DFT results

Q: What does HSE12 give for a Ru substitutional on Si in K2NiF4-type calcium orthosilicate (1 of 5 replaced) (remark: doubtful)?
A: The calculated largest energy gap near the Fermi level is 2.628 eV.

Task: estimate the r2SCANh result for a Cl substitutional on F (4-fold site) in AgScNa2F6 [R3] (1 of 24 replaced).
Answer: calculated largest energy gap near the Fermi level 4.390 eV and calculated HOMO-LUMO energy gap ΔEHL 4.390 eV

Task: estimate the hybrid DFT (HSE06) result for Si substituting for O (next to 1 Zr) in Ruddlesden-Popper Ba2ZrO4 [I4/mmm] (1 in 20).
Answer: calculated largest energy gap near the Fermi level 1.635 eV, calculated HOMO-LUMO energy gap ΔEHL 0.000 eV, total spin magnetic moment of the cell 2 Bohr magnetons and largest atomic spin magnetic moment 0.959 Bohr magnetons

Task: estimate the hybrid DFT (HSE06) result for an As substitutional on Te (site 3 of 3) in Zn4Mg4S5Te3 [P3m1] (1 of 9 replaced).
Answer: calculated largest energy gap near the Fermi level 0.807 eV and calculated HOMO-LUMO energy gap ΔEHL 0.000 eV

Task: estimate the hybrid DFT (HSE06) result for a neutral Cu interstitial in CdTiTeO6 [P312] (27-atom cell) (remark: doubtful).
Answer: calculated largest energy gap near the Fermi level 0.704 eV

Task: estimate the DFT (PBEsol) result for a B substitutional on Li in ferroelectric lithium metaniobate (1 of 8 replaced).
Answer: calculated largest energy gap near the Fermi level 2.965 eV and calculated HOMO-LUMO energy gap ΔEHL 0.000 eV
Experimentally, undoped LiNbO3 (R3c) has an optical gap of 3.81 eV (powder, direct allowed Tauc fit, UV-Visible Tauc plot).

Task: estimate the BEEF-vdW result for an In substitutional on Al in aluminium nitride (AlN) [P4_2/mnm] (1 of 32 replaced).
Answer: calculated largest energy gap near the Fermi level 3.609 eV and calculated HOMO-LUMO energy gap ΔEHL 3.609 eV
When undoped AlN (P63mc) is measured, the band gap is 6.19 eV (7 K).

Q: What does hybrid DFT (HSE06) give for GeSi3 [Cmcm] (under +2.4% of biaxial strain in the (010) plane)?
A: The calculated largest energy gap near the Fermi level is 0.729 eV and the calculated HOMO-LUMO energy gap ΔEHL is 0.729 eV.

Q: What does HISS give for a Br substitutional on Cl in trigonal InNa3Cl6 [P-31c] (1 of 24 replaced)?
A: The calculated largest energy gap near the Fermi level is 5.726 eV and the calculated HOMO-LUMO energy gap ΔEHL is 5.726 eV.

Task: estimate the hybrid DFT (HSE06) result for an O substitutional on F (3-fold site) in orthorhombic potassium trifluoromanganate [Pnma] (4.17% O-doped) (remark: not the ground state; doubtful: this method may have relaxed the cell to another structure than the given one).
Answer: calculated largest energy gap near the Fermi level 2.317 eV and calculated HOMO-LUMO energy gap ΔEHL 2.317 eV

Q: What does hybrid DFT (HSE06) give for a neutral vacancy on the Br sublattice in CrKCs2Br6 [Fm-3m] (30 atoms per supercell) (remark: doubtful)?
A: The calculated largest energy gap near the Fermi level is 1.349 eV.

Task: estimate the DD-r2SCANH result for a Cu substitutional on Zn (site 1 of 2) in Zn2CdMg2O5 [Imm2] (1 of 10 replaced).
Answer: calculated largest energy gap near the Fermi level 3.484 eV, calculated HOMO-LUMO energy gap ΔEHL 3.484 eV, total spin magnetic moment of the cell 1 Bohr magnetons and largest atomic spin magnetic moment 0.828 Bohr magnetons

Task: estimate the hybrid DFT (HSE06) result for a neutral vacancy on the K sublattice in CuKH2 [I-42d] (32 atoms per supercell).
Answer: calculated largest energy gap near the Fermi level 3.472 eV and calculated HOMO-LUMO energy gap ΔEHL 0.000 eV

Q: What does HSE06+D3(BJ) give for Cd substituting for Al (site 2 of 4) in Al2TeSe [P3m1] (1 in 16)?
A: The calculated largest energy gap near the Fermi level is 1.154 eV and the calculated HOMO-LUMO energy gap ΔEHL is 0.000 eV.

Task: estimate the hybrid DFT (HSE06) result for Cl substituting for F (site 3 of 4) in NaVF4 [P21/c] (1 in 32) (remark: doubtful).
Answer: calculated largest energy gap near the Fermi level 3.153 eV

Q: What does hybrid DFT (HSE06) give for half-Heusler CoVGe?
A: The calculated largest energy gap near the Fermi level is 1.616 eV and the calculated HOMO-LUMO energy gap ΔEHL is 1.616 eV.